In3NP2 (No. 21) by DFT (PBEsol) => average volume per atom 21.7 A^3/atom
ZrGeO4 (zirconium orthogermanate) (No. 141), -0.5% equibiaxial strain in (001) by rigid-ion Morse (force field) => strain energy 0.941 meV atom⁻¹, mean biaxial stress (tension positive) -2.565 GPa
PtTe (No. 166), uniaxial strain ∥ [1-100]: -1.2% by rVV10 => N(E) within ~0.2 eV of EF 0.514 states/eV per atom, average Fermi velocity 7.316 10⁵ m/s, strain energy 0.868 meV atom⁻¹, axial stress under uniaxial loading (tensile positive) -0.938 GPa
F6GaNb (No. 149), +0.8% equibiaxial strain in (0001) by r2SCAN meta-GGA (remark: doubtful: it relaxed to a cell whose proportions differ from the given one's by over 8%) => lowest zone-center optical phonon frequency (negative if imaginary) -53.24 cm⁻¹, average high-frequency dielectric constant 2.519, zero-frequency electronic refractive index (directional average) 1.587, birefringence (ne − no) 0.066
Y2C electride (R-3m), -1.6% biaxial strain in the (0001) plane by DFT (PBEsol) => lowest zone-center optical phonon frequency (negative if imaginary) 138.7 cm⁻¹
Hg4SSe3 (No. 38), uniaxial strain ∥ [010]: -4.5% by DFT (PBEsol) (remark: without LO-TO splitting) => highest Γ-point phonon frequency 239 cm⁻¹
CaCu2Au3 (P6/mmm) by PET-OMAD-S (machine-learned potential) => lowest zone-center optical phonon frequency (negative if imaginary) 39.32 cm⁻¹
CV2 (No. 164), uniaxial strain ∥ [0001]: +1% by r2SCAN meta-GGA => ⟨ε⊥⟩ -0.167 %
ThCr2Si2-type SrCo2Si2 (I4/mmm), -1% biaxial strain in the (001) plane by HSE06 hybrid DFT => N(E) within ~0.2 eV of EF 0.197 states/eV per atom, strain energy 2.391 meV atom⁻¹, mean biaxial stress (tension positive) -2.268 GPa
L12 Fe3Ga by r2SCAN+rVV10 => net spin moment 1.81 μ_B/atom
NaNdSe2 (No. 166) by GAM => net spin moment 0.75 μ_B/atom
fluorite-type cobalt disilicide, +2% equibiaxial strain in (111) by DFT-LDA => basal-plane ρλ 9.452 10⁻¹⁶ Ω m², ρλ along the c-axis 9.102 10⁻¹⁶ Ω m², strain energy 11.34 meV atom⁻¹, mean biaxial stress (tension positive) 7.081 GPa
Ag4Pd2Pt3 (No. 42) by LAK (remark: doubtful: it includes the strain energy of another functional's geometry) => energy of mixing ΔE_mix (reference states: Pd5Ag4 and Pt5Ag4, both in space group I4/mmm) 2.272 meV atom⁻¹
Br6LaRbSn (No. 149) by r2SCAN meta-GGA => lowest zone-center optical phonon frequency (negative if imaginary) 11.04 cm⁻¹, average high-frequency dielectric constant 3.187, zero-frequency electronic refractive index (directional average) 1.785, birefringence (ne − no) -0.163
As3Mg2PPbSn (No. 1) by DFT (PBEsol) => transverse wave speed cT in a polycrystalline solid 2.075 km/s, Debye temperature from elastic constants 229.1 K
SrNi2Si2N (I4/mmm), +1% uniaxial strain along [100] by r2SCAN meta-GGA => N(E) within ~0.2 eV of EF 0.328 states/eV per atom, strain energy 0.541 meV atom⁻¹, axial stress under uniaxial loading (tensile positive) 1.277 GPa
Al2InP3 (P6322), -3.6% biaxial strain in the (10-10) plane by TM => N(E) within ~0.4 eV of EF 0.235 states/eV per atom, strain energy 24.31 meV atom⁻¹, mean biaxial stress (tension positive) -6.569 GPa
In4SSb4Zn (No. 160) by HSE06 hybrid DFT => computed electronic band gap 0.26 eV
chalcopyrite cadmium tin diarsenide (No. 122) by DFT (PBEsol) => lattice parameter a 6.102 Å, c-axis lattice parameter 12.01 Å, volumetric mass density 5.660 g cm⁻³, mean distance to the closest neighbouring atom 2.626 Å; vs lab value: a = 6.092 Å (chalcopyrite, X-ray diffraction), density 5.72 g/cm³ (chalcopyrite)
Pb5Si2Sn (No. 82) by r2SCAN+SOC (remark: doubtful: it includes the strain energy of another functional's geometry) => enthalpy of formation 0.28 eV atom⁻¹
La2SbTe (No. 166) by r2SCAN+SOC => average volume per atom 34.8 A^3/atom
Ca2MnO3 (No. 71) by r2SCAN+rVV10 => average volume per atom 12.5 A^3/atom
AlIn3P4 (No. 221) by HSE06 hybrid DFT => lowest zone-center optical phonon frequency (negative if imaginary) -62.74 cm⁻¹
RbAgH2Br4 (I222) by DFT (PBEsol) => Debye temperature from elastic constants 129.2 K
NiScSn (No. 216) by HSE06 hybrid DFT (remark: without LO-TO splitting) => highest Γ-point phonon frequency 228 cm⁻¹
Fe2P-type GePd2, under +3.6% shear between [0001] and [11-20] by r2SCAN meta-GGA => N(E) within ~0.2 eV of EF 0.238 states/eV per atom, strain energy 4.995 meV atom⁻¹, τ 2.938 GPa
AsFrNa2S4 (No. 121) by DFT (PBEsol) => lowest zone-center optical phonon frequency (negative if imaginary) 40.77 cm⁻¹, average high-frequency dielectric constant 3.983, zero-frequency electronic refractive index (directional average) 1.996, birefringence (ne − no) 0.025
InGa4As5 (I-4m2) by r2SCAN meta-GGA (remark: doubtful) => low-frequency dielectric constant 14.3
CoNi8 (No. 139) by DFT-LDA => net spin moment 0.72 μ_B/atom
LiNSSr2 (No. 123) by TPSS (remark: doubtful: the gap is so narrow that the bands may be inverted) => mh* (harmonic average over directions) 0.757 mₑ
Cu3N (tricopper nitride) (No. 182) by HSE06 hybrid DFT => computed electronic band gap 0.00 eV; vs lab value: Cu3N (anti-ReO3, Pm-3m): optical gap 1.92 eV (UV-vis absorption)
MoP (molybdenum monophosphide) (No. 187) by DFT (PBEsol) => average volume per atom 14.1 A^3/atom; vs lab value: volume 14.35 Å³/atom (diffraction)